DFT results

[PBE] Nb2ScKO6 [I-42m, tetragonal]: E_form = -2.51 eV per atom
[HSE06] NiKP3O9 [R3, rhombohedral]: computed band gap = 6.12 eV
[PET-OMat-S (machine-learned potential)] AlGa2AsSb2 [P3m1, trigonal]: isotropic shear modulus μ (Hill approximation) = 31.02 GPa, Young's modulus (Voigt–Reuss–Hill average) = 77.18 GPa, single-crystal elastic constant C11 = 96.81 GPa, single-crystal elastic constant C12 = 30.45 GPa, single-crystal elastic constant C13 = 23.27 GPa, single-crystal elastic constant C33 = 104.9 GPa
[r2SCAN] Sr2RuNbO6 [P4/mmm], at 1.5 GPa: electronic density of states near the Fermi level (within about 0.2 eV) = 0.122 states/eV per atom, spin polarization ratio near the Fermi energy = -94.70 %, max. atomic spin moment ms = 0.609 μ_B
[r2SCAN] Zn2CdMgTe4 [Cm, monoclinic], +0.75% biaxial strain in the (001) plane: computed minimum direct band gap = 1.747 eV
[PBE] In3PSb2 [P3m1, trigonal]: electronic density of states near the Fermi level (within about 0.2 eV) = 0.060 states/eV per atom
[MACE-MPA-0 (machine-learned potential)] W2MoO9 [Cmmm], +2% biaxial strain in the (001) plane: energy relative to the unstrained structure = 15.36 meV/atom, average in-plane stress (tensile positive) = 7.574 GPa
[LDA] CuAu-ordered GaInSb2: mean atomic volume = 30.7 Å³ per atom
[AM05] ScFeLa2O6 [P4/mmm, tetragonal], at 20 GPa: net magnetization = 0.23 Bohr magnetons per atom
[PBE] AlGa2N3 [R3, rhombohedral], +1.2% biaxial strain in the (0001) plane: lattice constant a = 5.586 angstrom, c = 15.44 angstrom, ρ = 4.976 g/cm³, avg. NN distance rNN = 1.940 angstrom, minimum distance from Ga to its nearest neighbors = 1.966 angstrom, longest Ga bond length in the first coordination shell = 1.998 angstrom
[GFN1-xTB (tight binding)] PbSi2N4 [I-42d] (remark: doubtful): directionally averaged hole effective mass (harmonic mean) = 1.888 m_0
[CHGNet 0.3.0 (machine-learned potential)] hcp Pd, +4.5% shear strain between [1-100] and [0001]: energy relative to the unstrained structure = 2.224 meV/atom, shearing stress = 1.031 GPa
[SevenNet-0 (machine-learned potential)] AlGaInP3 [P3m1, trigonal], on the lattice of InGaAlAs3: B0 = 35 GPa
[PBE+D3(BJ)] WMoS2Se2 [Pm], +3% biaxial strain in the (001) plane, other dimensions held: electron band mass = 0.44 m_0
[vdW-DF-C09] Sr2NaSiI [P4mm, tetragonal], +6.75% shear strain between [100] and [001]: computed band gap = 0.00 eV
[PBEsol] AlIn3As4 [P-43m], on the lattice of AlGa3As4: computed band gap = 1.17 eV
[PBE] Nb2Ta4C3N3 [P-62m, hexagonal]: computed band gap = 0.00 eV
[GFN1-xTB (tight binding)] Si5GeN8 [Pm, monoclinic]: computed band gap = 3.91 eV
[PET-OMAD-S (machine-learned potential)] gamma-TiCu [P4/nmm], -1% uniaxial strain along [001]: mean atomic volume = 13.8 Å³ per atom [experiment: unstrained TiCu (P4/nmm): volume 14.22 Å³/atom (diffraction)]
[PBEsol] Mg2LiNaF6 [Amm2, orthorhombic], -2% biaxial strain in the (100) plane: energy relative to the unstrained structure = 4.636 meV/atom, average in-plane stress (tensile positive) = -3.026 GPa
[SevenNet-0+D3(BJ) (machine-learned potential)] MgBaAg2P2O8 [P-3m1, trigonal]: B0 = 96 GPa
[SCAN] ZrPtGe [F-43m], at 2 GPa: mean atomic volume = 18.9 Å³ per atom [experiment: ZrPtGe (Pnma) at ambient pressure: volume 16.91 Å³/atom (295 K, diffraction)]
[r2SCAN] Ti2ZrBa3O9 [Pmm2, orthorhombic], at 1.5 GPa (remark: doubtful): directionally averaged hole effective mass (harmonic mean) = 1.335 m_0
[PET-MAD-S 1.6 (machine-learned potential)] SnRb2BrClI4 [I4mm, tetragonal]: mean atomic volume = 39.6 Å³ per atom